{"compound": "Ba2O6PbZr", "space_group": "P4/mmm, #123", "system": "under uniaxial strain of +1.5% in the [001] direction", "method": "PBE0@PBE", "computed band gap [eV]": 2.38}
{"compound": "ordered In0.25Al0.75Sb", "space_group": "Pmm2, #25", "system": "(100)-plane biaxial strain: -2.25%, cell clamped out of plane", "method": "PBE", "remark": "doubtful", "static dielectric constant": 14.7}
{"compound": "NaCl-type holmium arsenide", "system": "(110) biaxial strain, ε = +3%", "method": "revTPSS", "remark": "not the ground state", "computed band gap [eV]": 0.00}
{"compound": "CaF2-type cobalt disilicide", "method": "LDA", "density of states within about 0.2 eV of the Fermi level [states/eV per atom]": 0.330, "mean Fermi velocity [10⁵ m/s]": 7.755}
{"compound": "Zr4Co4BiSb3", "space_group": "P-43m", "method": "PBE", "formation energy [eV per atom]": -0.68}
{"compound": "3R-CaSi2", "space_group": "R-3m", "system": "+2.4% biaxial strain in the (0001) plane", "method": "PBEsol", "strain normal to the (0001) plane [%]": -0.928}
{"compound": "ZrPtS4", "space_group": "P-3m1", "method": "rev-vdW-DF2", "computed smallest direct gap [eV]": 1.027}
{"compound": "ordered Hg0.5Zn0.5S0.5Se0.5", "space_group": "P3m1, #156", "system": "(0001) biaxial strain, ε = -3%", "method": "PBE", "volume [Å³ per atom]": 24.2}
{"compound": "AlFe2W", "space_group": "Fm-3m, #225", "method": "MACE-MPA-0 (machine-learned potential)", "remark": "not the ground state", "formation energy [eV per atom]": -0.21}
{"compound": "B2 AgSc", "method": "SevenNet-l3i5 (machine-learned potential)", "formation energy [eV per atom]": -0.29, "expt.": "formation enthalpy -52.5 kJ/mol"}
{"compound": "CoMnO8W2", "space_group": "P2, #3", "system": "under uniaxial strain of -1.5% in the [001] direction", "method": "CHGNet 0.3.0 (machine-learned potential)", "energy relative to the unstrained cell [meV/atom]": 0.952, "uniaxial stress, positive in tension [GPa]": -1.678}
{"compound": "Eu3Ru6Al2", "space_group": "Im-3m", "method": "PBE+U", "formation energy [eV per atom]": 0.03}
{"compound": "BiCuS3", "space_group": "R-3c, #167", "system": "at p = 6 GPa", "method": "PBEsol", "remark": "doubtful", "density of states within about 0.2 eV of the Fermi level [states/eV per atom]": 0.359}
{"compound": "AlAs2Ga2P", "space_group": "P3m1, #156", "system": "uniaxial ε_[0001] = +2.4%, ε_⊥ = 0", "method": "PBE", "mean distance to the nearest neighbour [Å]": 2.452, "shortest distance from As to its first shell of neighbours [Å]": 2.473, "longest distance from As to its first shell of neighbours [Å]": 2.526}
{"compound": "ordered In0.75Ga0.25As", "space_group": "P-43m, #215", "method": "PBE", "bulk modulus [GPa]": 51}
{"compound": "ordered InP0.75As0.25", "space_group": "Cm, #8", "system": "(001) biaxial strain, ε = +1%", "method": "r2SCAN", "hole mass (harmonic mean over directions) [m_e]": 0.152, "energy relative to the unstrained cell [meV/atom]": 1.785, "mean in-plane stress, positive in tension [GPa]": 1.086}
{"compound": "ordered W0.25Mo0.75S2", "space_group": "Pmm2, #25", "method": "rev-vdW-DF2", "volume [Å³ per atom]": 17.9}
{"compound": "layered hexagonal aluminum nitride", "method": "PBE", "formation energy [eV per atom]": -1.30, "expt.": "AlN (hexagonal, P63mc): formation enthalpy -318 kJ/mol, or -1.65 eV/atom (298.15 K)"}
{"compound": "rocksalt lead selenide", "space_group": "Fm-3m, #225", "method": "PBE", "volume [Å³ per atom]": 30.1, "expt.": "volume 28.71 Å³/atom (diffraction)"}
{"compound": "K2NiF6", "space_group": "Fm-3m", "method": "PET-OMat-S (machine-learned potential)", "volume [Å³ per atom]": 15.6}
{"compound": "Au3IrTi4", "space_group": "P4/mmm, #123", "method": "MACE-MPA-0 (machine-learned potential)", "elastic constant C11 [GPa]": 138.8, "elastic constant C12 [GPa]": 169.2, "elastic constant C13 [GPa]": 119.7, "elastic constant C33 [GPa]": 159.4, "elastic constant C44 [GPa]": 54.01}
{"compound": "ordered Mo0.5W0.5N", "space_group": "P-6, #174", "method": "PBE", "density of states within about 0.4 eV of the Fermi level [states/eV per atom]": 0.819}
{"compound": "Fe6PtCo", "space_group": "P4/mmm", "method": "PBEsol", "net magnetic moment [μB per atom]": 2.25}
{"compound": "ordered GaTe0.5Se0.25S0.25", "system": "2D sheet, uniaxial ε = +1% along the shortest lattice translation", "method": "HSE06@PBE", "remark": "doubtful", "electron affinity [eV]": 3.79}
{"compound": "Co2Ge6Mn3Ru", "space_group": "Cmmm, #65", "method": "PBEsol", "formation energy [eV per atom]": -0.17}
{"compound": "ordered AlP0.5Sb0.5", "space_group": "P4/mmm, #123", "system": "at p = 3 GPa", "method": "optB88-vdW", "volume [Å³ per atom]": 20.4}
{"compound": "ordered SrHf0.5Zr0.5O3", "space_group": "Pmm2, #25", "system": "at p = 12 GPa", "method": "r2SCAN", "remark": "doubtful", "volume [Å³ per atom]": 13.2}
{"compound": "CuPt3", "space_group": "Pmmm, #47", "system": "at p = 10 GPa", "method": "PBEsol", "computed band gap [eV]": 0.00}
{"compound": "InO3Sc", "space_group": "R32, #155", "system": "(0001) biaxial strain, ε = +2%", "method": "revPBE", "hole mass (harmonic mean over directions) [m_e]": 3.073}
{"compound": "I2SSb2Se", "system": "2D sheet, both in-plane lattice constants changed by -3%", "method": "PBE+D3", "mean electron effective mass [electron masses]": 0.51}
{"compound": "zircon-type LuPO4", "space_group": "I41/amd", "method": "PBE", "density [g/cm³]": 6.312, "mean distance to the nearest neighbour [Å]": 1.678, "lattice constant a [Å]": 6.883, "lattice constant c [Å]": 5.997, "mean distance from the Lu site to its 8 nearest neighbours [Å]": 2.323, "expt.": "density 6.53 g/cm³, a = 6.783, c = 5.947 Å (xenotime)"}
{"compound": "AlB3N4", "space_group": "P-4m2, #115", "system": "(110) biaxial strain, ε = -1.5%", "method": "SCAN", "volume [Å³ per atom]": 6.8}